Calculated properties

Measurements on Ba2ZnS3 (Pnma) find a volume of 26.74 Å³/atom (diffraction). DFT (r2SCAN) gives Ba2ZnS3 [Pnma] a volume of 26.9 Å³ per atom. DFT (r2SCAN) gives Ag2CuPO4 [P1] an electron mass in the lightest direction of 0.49 mₑ, an electron mass in the heaviest direction of 2.06 mₑ, an electrons' distance to the next band at their edge of 3.94 eV, an electrons' least distance to the next band, among the states near their edge of 3.56 eV, a distance from the electrons' edge to the other spin's of 0.00 eV and a hole mass in the lightest direction of 1.83 mₑ. DFT (r2SCAN) predicts that NaRhSi [Pnma] has a bulk modulus of 104 GPa. DFT (r2SCAN) gives the SnSiO3 (100) surface [P2_1/c] an ionization potential of 6.45 eV. DFT (PBEsol) gives the TaPt (011) surface [Pmma] a work function of 4.72 eV. DFT (r2SCAN) predicts that the Si3AsH6 (0001) surface [P-3] has a surface energy of 0.01 J/m². r²SCAN+rVV10 predicts that LiBa4BiTe3 [Pnma] has a formation energy of -1.72 eV per atom. hybrid DFT (HSE06) predicts that gadolinium orthogallate [Pnma] has a calculated least direct gap of 5.73 eV and a calculated band gap with spin-orbit coupling of 5.71 eV. r²SCAN+rVV10 predicts that Sc4Cr5MoO24 [Cmm2] has a density of 3.35 g/cm³ and a cohesive energy of 5.66 eV/atom. DFT (r2SCAN) gives LiZnSi [P-6m2] a shear modulus of 47 GPa and a Young's modulus of 113 GPa. DFT (r2SCAN) predicts that NaTlSnO4 [Pnma] has a bulk modulus of 100 GPa. rev-vdW-DF2 predicts that Sn3Br4F8 [P2_1/c] has a volume of 23.8 Å³ per atom.